Formula	Symmetry	System	Theory	Remark	Result	experiment
Ca₂RuO₅ (calcium ruthenium oxide)	P2₁/c	-	HSE06	the magnetic order is undecided	net moment 0.25 μB/atom	-
La₂FeRhTe₆ (lanthanum iron rhodium telluride)	P2₁/m	-	r2SCAN+rVV10	the magnetic order is undecided	lead of parallel spins over the best other order -3 meV per magnetic atom	-
MgSO₃·5H₂O	P1	-	r²SCAN	-	bulk modulus 33 GPa	-
ScIrS₃ (scandium iridium sulfide)	P2₁/m	-	r2SCAN+rVV10	-	volume 19.2 Å³/atom	-
ZnAlPO	P2	spin polarization neglected	r2SCAN+rVV10	-	calculated least direct gap 0.78 eV	-
Ru2IrO7	P21212	-	r2SCAN+rVV10	-	largest atomic moment 0.91 μB; magnetisation 0.00 T; size of the spin polarisation at Fermi level 0.00 %	-
AuIn₂GaO₅ (gold indium gallium oxide)	P3̄m1	-	r²SCAN	-	net moment 0.00 μB/atom	-
SrSi₈ (strontium silicide)	P3̄m1	-	r²SCAN	-	volume 21.4 Å³/atom	-
Ti₃Nb₂Mn₆Al intermetallic	P3̄m1	double counting: fixed, bands: r2scan, kelvin: 600	r2SCAN+DMFT at 600 K with a fixed double counting, paramagnetic	-	paramagnet's gap by DMFT 0.0 eV; mass enhancement by DMFT 1.34; electronic heat capacity coefficient γ by DMFT, per formula unit 33.8 mJ/(mol K²); paramagnet's largest lasting local moment along one axis by DMFT 0.34 μB; largest instantaneous local moment along one axis by DMFT 1.98 μB	-
Ag₂AlSn₃Ge₃ (silver aluminum tin germanide)	Pmma	-	r²SCAN	-	volume 24.8 Å³/atom	-
GaBr₂ (gallium bromide)	C2/m	-	r2SCAN+rVV10	-	density 4.07 g/cm³; cohesive energy 2.82 eV/atom	GaBr2 (phase not stated): density = 3.471 g/cm³
Ca2SnI3	P3m1	-	r2SCAN+rVV10	-	density 4.25 g/cm³; energy above competing phases 13 meV/atom; cohesive energy 3.56 eV/atom	-
KCoO₂ (potassium cobalt oxide)	I4̄2d	-	r2SCAN+U	-	net moment 0.00 μB/atom	-
BaVO₃ (barium vanadium oxide)	P6₃/mmc	-	r²SCAN	-	density 6.05 g/cm³; energy above competing phases 56 meV/atom; cohesive energy 6.02 eV/atom; states at Fermi level 0.24 per eV per atom	-
CuCdSi3As5	Cc	-	r2SCAN+rVV10	-	volume 21.6 Å³/atom	-
TiVCl₄ (titanium vanadium chloride)	P2/c	-	HSE06	-	calculated band gap 2.42 eV	-
Si₃O₆Br	C2/m	-	DD-RSH-CAM with spin-orbit coupling	-	calculated band gap 5.87 eV	-
Mn2HSBr	I4mm	-	r2SCAN+rVV10	-	largest atomic moment 3.70 μB; magnetisation 0.00 T; lead of parallel spins over the best other order -374 meV per magnetic atom	-
Zr₂P₄O₁₁F₆	P2₁/m	-	r2SCAN+rVV10	-	density 3.19 g/cm³; energy above competing phases 7 meV/atom; cohesive energy 5.73 eV/atom	-
Ir2B	P63/mmc	-	r²SCAN	-	volume 11.8 Å³/atom	-
Mn₃CoSb₅ (manganese cobalt antimonide)	Cmc2₁	-	r2SCAN+rVV10	the magnetic order is undecided	largest atomic moment 3.76 μB; magnetisation 0.00 T; size of the spin polarisation at Fermi level 0.00 %; lead of parallel spins over the best other order 0.0 meV per magnetic atom	-
δ-NbN	-	-	r²SCAN	-	shear modulus 131 GPa; Young's modulus 347 GPa	shear modulus = 165 GPa (Voigt average of elastic constants measured by neutron scattering), Young's modulus = 360 GPa (cubic, 298 K)
CuSnO₃ (copper tin oxide)	P1̄	start: HSE06	G0W0 from HSE06	-	band gap by G0W0 from HSE06 3.98 eV; least direct gap within one spin by G0W0 from HSE06 4.09 eV; splitting of the conduction edge between the spins by G0W0 from HSE06 0.00 eV; splitting of the valence edge between the spins by G0W0 from HSE06 0.00 eV	-
Mn5Si3-type Cr₅Si₃	-	-	r2SCAN+rVV10	-	largest atomic moment 2.76 μB; magnetisation 0.31 T; size of the spin polarisation at Fermi level 47 %; lead of parallel spins over the best other order -133.7 meV per magnetic atom	-
Nb₃VN₄ (niobium vanadium nitride)	P6₃/mmc	(101̄0)-oriented surface	r²SCAN	-	surface energy 2.36 J/m2	-
Nb3Cr2In	P-1	-	r²SCAN	-	density 8.10 g/cm³; energy above competing phases 76 meV/atom; cohesive energy 4.76 eV/atom; states at Fermi level 0.53 per eV per atom	-
CdBeO₂ (cadmium beryllium oxide)	Pca2₁	spin polarization neglected	r²SCAN	-	volume 10.1 Å³/atom	-
ScNbFe3Al	R3m	-	r²SCAN	-	energy of formation -0.20 eV/atom	-
NaGaH₄ (sodium gallium hydride)	Cmcm	-	r²SCAN	-	mean energy to give off all its H2 0.31 eV per molecule; mass that it can give off as H2 4.17 %	-
AlPO₄	P6₄22	(112̄2)-oriented surface	r²SCAN	-	surface energy 1.45 J/m2	-
ZrPtGe	Pnma	-	r2SCAN+D4	with spin-orbit coupling	energy above competing phases 52 meV/atom	-
In₄As₂S₃	P1	-	r2SCAN+rVV10	-	volume 26.8 Å³/atom	-